{"formula": "trigonal Sb4Al2N3As3", "sg": "P3m1, No. 156", "case": "in the In4Al2N3As3 lattice", "xc": "GGA-PBEsol", "mean distance to the nearest neighbour [Å]": 2.276, "mean distance from the Sb site to its first shell of neighbours [Å]": 2.460}
{"formula": "cubic TiF2 (titanium(II) fluoride)", "sg": "Fm-3m, No. 225", "xc": "GGA-PBE", "volume [Å³/atom]": 12, "lab value": "volume 11.42 Å³/atom (diffraction)"}
{"formula": "rhombohedral TiVC2 (titanium vanadium carbide)", "sg": "R-3m, No. 166", "case": "under +3.38% shear between [1-100] and [0001]", "xc": "PET-OMAD-S (machine-learned potential)", "energy relative to the unstrained cell [meV/atom]": 6.557, "shear stress [GPa]": 6.881}
{"formula": "tetragonal B3P2As", "sg": "I-4m2, No. 119", "case": "[100] axis strained uniaxially by +0.5%", "xc": "GGA-PBEsol", "hole mass (harmonic mean over directions) [m_e]": 0.262, "energy relative to the unstrained cell [meV/atom]": 0.316, "uniaxial stress, positive in tension [GPa]": 1.754}
{"formula": "orthorhombic ordered Sn0.25Ge0.5Si0.25O2", "sg": "Cmm2, No. 35", "xc": "HSE", "computed band gap [eV]": 3.7}
{"formula": "Zr2GeSiO8", "sg": "C2/m", "xc": "LAK", "formation energy [eV/atom]": -2.9}
{"formula": "trigonal CdGe2SnO5", "sg": "P3m1, No. 156", "xc": "LDA", "remark": "doubtful: it relaxed to a cell whose proportions differ from the given one's by over 8%", "density of states within about 0.2 eV of the Fermi level [states/eV per atom]": 0.084}
{"formula": "tetragonal Ge2InTaO6", "sg": "P4/mmm, No. 123", "xc": "LDA", "computed band gap [eV]": 0.7}
{"formula": "orthorhombic Li2NiF4 (dilithium nickel tetrafluoride)", "sg": "Imma, No. 74", "xc": "PBE+U", "magnetic moment [μB/atom]": 0.3}
{"formula": "Cu3Au-type TiZn3", "case": "[110] axis strained uniaxially by +2%", "xc": "LDA", "density of states within about 0.2 eV of the Fermi level [states/eV per atom]": 0.716, "mean Fermi velocity [10⁵ m/s]": 3.606, "energy relative to the unstrained cell [meV/atom]": 1.212, "uniaxial stress, positive in tension [GPa]": 1.618}
{"formula": "W2MoS6 (tungsten molybdenum sulfide)", "case": "two-dimensional crystal, uniaxial strain of +2.4% in the sheet plane, transverse to the shortest primitive vector", "xc": "r²SCAN", "electron affinity [eV]": 4.1}
{"formula": "trigonal MgZn2N2 (magnesium zinc nitride)", "sg": "P-3m1, No. 164", "xc": "PW91", "volume [Å³/atom]": 11}
{"formula": "orthorhombic Sr2HfPbO6 (strontium hafnium lead oxide)", "sg": "Pmm2, No. 25", "xc": "LAK", "electron effective mass [m_e]": 0.26}
{"formula": "orthorhombic ordered Sn0.5Ge0.25Si0.25O2", "sg": "Cmm2, No. 35", "xc": "WC", "remark": "doubtful: it includes the strain energy of another functional's geometry", "formation energy [eV/atom]": -1.9}
{"formula": "monoclinic ordered NiGe0.25Si0.75", "sg": "P21, No. 4", "case": "at a pressure of 2 GPa", "xc": "r²SCAN", "computed band gap [eV]": 0.0}
{"formula": "tetragonal BaPd2As2 (barium palladium arsenide)", "sg": "P4/mmm, No. 123", "xc": "vdW-DF-C09", "computed band gap [eV]": 0.0, "lab value": "band gap 0 eV (a metal, no gap)"}
{"formula": "Ba2HfTe4", "sg": "I4/mmm", "xc": "GGA-PBEsol", "lattice constant a [Å]": 5.490, "lattice constant c [Å]": 17.23, "density [g/cm³]": 6.160, "mean distance to the nearest neighbour [Å]": 2.957, "shortest distance from Te to its first shell of neighbours [Å]": 2.745, "longest distance from Te to its first shell of neighbours [Å]": 2.882}
{"formula": "Ta2NbMoC4", "sg": "C2/m", "case": "-0.75% biaxial strain in the (100) plane", "xc": "GGA-PBEsol", "volume [Å³/atom]": 11}
{"formula": "monoclinic ordered Ba0.5Sr0.5Hf0.5Zr0.5O3", "sg": "P2/m, No. 10", "case": "at a pressure of 6 GPa", "xc": "RPBE", "volume [Å³/atom]": 14}
{"formula": "orthorhombic intermetallic PtCu4", "sg": "Immm, No. 71", "case": "+2.4% biaxial (001) strain at constant perpendicular cell length", "xc": "EAM (force field)", "remark": "doubtful: it relaxed to a cell whose proportions differ from the given one's by over 8%", "energy relative to the unstrained cell [meV/atom]": 11.97, "mean in-plane stress, positive in tension [GPa]": 6.041}
{"formula": "tetragonal PbSnF2Br2", "sg": "P4mm, No. 99", "xc": "r²SCAN", "volume [Å³/atom]": 22}
{"formula": "rhombohedral Sc3In3GaN7 (scandium indium gallium nitride)", "sg": "R3m, No. 160", "xc": "SCAN", "remark": "doubtful: it includes the strain energy of another functional's geometry", "formation energy [eV/atom]": -0.9}
{"formula": "monoclinic LaLuTaNbO8", "sg": "P2, No. 3", "xc": "AM05", "electron effective mass [m_e]": 2.51}
{"formula": "rhombohedral NaHgAs3O6", "sg": "R3, No. 146", "xc": "LDA", "remark": "doubtful", "hole mass (harmonic mean over directions) [m_e]": 1.018}
{"formula": "monoclinic Ga2Al4As3Sb3", "sg": "Cm, No. 8", "case": "under +2.25% shear between [100] and [010]", "xc": "BLYP", "energy relative to the unstrained cell [meV/atom]": 1.722, "shear stress [GPa]": 0.875}
{"formula": "hexagonal SiO2 (silicon dioxide)", "sg": "P6222, No. 180", "xc": "GGA-PBEsol", "volume [Å³/atom]": 14, "lab value": "volume 13.23 Å³/atom (diffraction)"}
{"formula": "γ-CuTi-type TiAg", "case": "[001] axis strained uniaxially by +0.75%", "xc": "PET-MAD-S 1.6 (machine-learned potential)", "volume [Å³/atom]": 17, "lab value": "unstrained TiAg (P4/mmm): volume 17.17 Å³/atom (diffraction)"}
{"formula": "In2Ga3Al3N8", "sg": "Pm", "case": "-1.5% biaxial strain in the (001) plane", "xc": "LAK", "computed smallest direct gap [eV]": 1.766}
{"formula": "I-gold monobromide", "sg": "I41/amd, No. 141", "case": "+1.5% (001) biaxial strain", "xc": "PBE+D3(BJ)", "remark": "doubtful", "lattice constant c [Å]": 9.041, "mean distance to the nearest neighbour [Å]": 2.452, "shortest distance from Au to its first shell of neighbours [Å]": 2.452, "longest distance from Au to its first shell of neighbours [Å]": 2.452, "lab value": "unstrained AuBr (I41/amd): a = 6.94, c = 9.252 Å (diffraction)"}
{"formula": "orthorhombic ordered PbMnP0.5As0.5", "sg": "Pmm2, No. 25", "xc": "MACE-MPA-0 (machine-learned potential)", "remark": "doubtful: it relaxed to a cell whose proportions differ from the given one's by over 8%", "bulk modulus [GPa]": 18}
{"formula": "AuCu5Sn6", "sg": "C2/m", "case": "+3% biaxial strain in the (010) plane", "xc": "GGA-PBE", "longest distance from Cu to its first shell of neighbours [Å]": 2.843, "strain normal to the (010) plane [%]": -3.197}
{"formula": "Zr2S3Se", "case": "sheet", "xc": "PBE+SOC", "ionization potential [eV]": 6.0}